Simulation summary

Formula & Space group & System & experiment & Functional & Remark & Result \\
\hline
cubic Ga$_7$Ti & Fm-3m & on the lattice of TiAl7 & - & r²SCAN & - & density of states within about 0.2 eV of the Fermi level 0.476 states/eV per atom \\
tetragonal Ni$_2$PtPdGe$_2$ & P4mm & - & - & PBEsol+DMFT & - & largest lasting moment of a d shell in the paramagnet 0.019 μB; largest instantaneous moment of a d shell 0.965 μB; mass enhancement of the quasiparticles 1.120 \\
monoclinic Al$_2$Ba$_4$Ge$_2$AsP & Pm & - & - & GGA-PBEsol & doubtful & reflectance at 589 nm 40.84 %; refractive index at 589 nm 3.229; extinction coefficient at 589 nm 1.987; refractive index at 193 nm 1.145 \\
tetragonal Cu$_2$BaO$_2$ & I4$_1$/amd & -1% uniaxial strain along [100] & - & GGA-PBEsol & - & mean electron effective mass 0.34 m_e \\
rhombohedral AlRu$_4$Nb$_2$Ti & R-3m & -1% biaxial strain in the (0001) plane & - & HSE & - & density of states within about 0.2 eV of the Fermi level 0.200 states/eV per atom; energy relative to the unstrained cell 4.138 meV/atom; mean in-plane stress, positive in tension -4.686 GPa \\
Ti4Co3IrP4 & P-43m & - & - & GW (G0W0 from HSE06) & - & computed smallest direct gap 1.612 eV; median energy of the optical transitions 4.151 eV \\
Na2CoF2Cl2 & C2/m & spins up-down-up-down & - & GGA-PBEsol & - & largest spin moment on one atom 2.546 μB \\
RbCdCO3H & P-6m2 & - & - & HSE06@PBE & - & computed band gap 2.60 eV \\
LaAuSe2 & Pnnm & - & - & DD-RSH-CAM & - & computed smallest direct gap 2.630 eV \\
orthorhombic NbTa$_2$ZrHfC$_5$ & Imm2 & - & - & r²SCAN & - & lattice constant a 3.215 Å; lattice constant b 4.543 Å; lattice constant c 16.09 Å; density 11.09 g/cm³; mean distance to the nearest neighbour 2.249 Å; shortest distance from Ta to its first shell of neighbours 2.234 Å \\
paratellurite (TeO$_2$) & - & - & volume = 14.70 Å³/atom (diffraction) & r²SCAN & - & volume 14.9 Å³/atom \\
orthorhombic Se & C222$_1$ & -3% uniaxial strain along [010], other dimensions held & unstrained Se (trigonal, P3121): hole mass = 1.4 m_e (density-of-states) & LDA & - & hole mass (harmonic mean over directions) 0.691 m_e \\
triclinic C$_4$H$_{10}$N$_4$Se$_2$ & P-1 & at 4 GPa & - & HSE06+D3 & - & computed smallest direct gap 3.922 eV; hole mass (harmonic mean over directions) 1.422 m_e \\
cubic InCs$_3$Br$_6$ & Fm-3m & - & - & HSE & - & computed band gap 4.04 eV \\
Cd2Zn4S5Te & P3 & - & - & r²SCAN & - & volume 22.7 Å³/atom \\
orthorhombic Al$_4$Pt$_5$PdCa$_2$ & Cmmm & - & - & r²SCAN-L & - & computed band gap 0.00 eV \\
rhombohedral AgK$_2$Cs$_3$Sb$_2$ & R-3m & - & - & AM05 & doubtful & hole mass (harmonic mean over directions) 1.213 m_e \\
monoclinic Zr$_2$HfSTe$_5$ & Cm & +1% biaxial strain in the (001) plane, other dimensions held & - & r²SCAN+rVV10 & - & density of states within about 0.2 eV of the Fermi level 0.163 states/eV per atom \\
monoclinic ZnLiPd$_2$Pt$_4$Mg$_8$ & P2/m & - & - & r²SCAN & - & mean distance from the Li site to its 14 nearest neighbours 2.926 Å \\
trigonal Sn$_4$ZrS$_7$Se$_3$ & P3m1 & - & - & GW (G0W0 from HSE06) & - & computed smallest direct gap 2.086 eV \\
monoclinic PtCo$_2$Ti$_3$Si$_3$ & Cm & - & - & EV93 & - & density of states within about 0.2 eV of the Fermi level 0.695 states/eV per atom \\
rhombohedral ZnCaPH & R-3m & - & - & MACE-MPA-0+D3(BJ) (machine-learned potential) & without LO-TO splitting & highest zone-center phonon frequency 1305 cm-1 \\
orthorhombic Cu$_4$P$_2$O$_9$ & Pnma & - & - & GGA-PBEsol & - & largest spin moment on one atom 0.552 μB \\
NiPt & P2/m & +3% uniaxial strain along [001], other dimensions held & - & GGA-PBEsol & - & mean distance to the nearest neighbour 2.573 Å; shortest distance from Pt to its first shell of neighbours 2.553 Å; longest distance from Pt to its first shell of neighbours 2.810 Å \\
NbS2 & P63/mmc & - & NbS2 (phase not stated): formation enthalpy = -356 kJ/mol (298.15 K) & r²SCAN+D3(BJ) & - & formation energy -1.26 eV/atom \\
hexagonal Zr$_3$W$_2$N$_5$ & P-6m2 & - & - & GGA-PBEsol & - & computed band gap 0.00 eV \\
orthorhombic Fe$_3$B & Pnma & +0.5% uniaxial strain along [001] & - & PBEsol+DMFT & - & largest lasting moment of a d shell in the paramagnet 1.265 μB; largest instantaneous moment of a d shell 2.108 μB; mass enhancement of the quasiparticles 2.367 \\
orthorhombic Ni$_3$Pt$_3$Co & Imm2 & - & - & HSE & - & net magnetic moment 0.85 μB/atom \\
monoclinic NbHf$_2$Se$_6$ & C2/m & - & - & r²SCAN+D3(BJ) & - & volume 24.4 Å³/atom \\
Sc4Pt3Zn & P4/mmm & +1.6% biaxial strain in the (001) plane, other dimensions held & - & r²SCAN & - & mean distance to the nearest neighbour 2.874 Å; shortest distance from Sc to its first shell of neighbours 2.862 Å; longest distance from Sc to its first shell of neighbours 3.388 Å \\
Fe2PtB2 & P4/mbm & on the lattice of Fe2NiB2 & - & PBEsol+SOC & - & density of states within about 0.2 eV of the Fermi level 0.820 states/eV per atom; largest spin moment on one atom 1.253 μB; largest orbital moment on one atom, in size 0.016 μB \\
Ti3Ga & Cmcm & on the lattice of Ti3Pb & - & r²SCAN & - & mean distance to the nearest neighbour 2.892 Å; mean distance from the Ga site to its 12 nearest neighbours 2.952 Å \\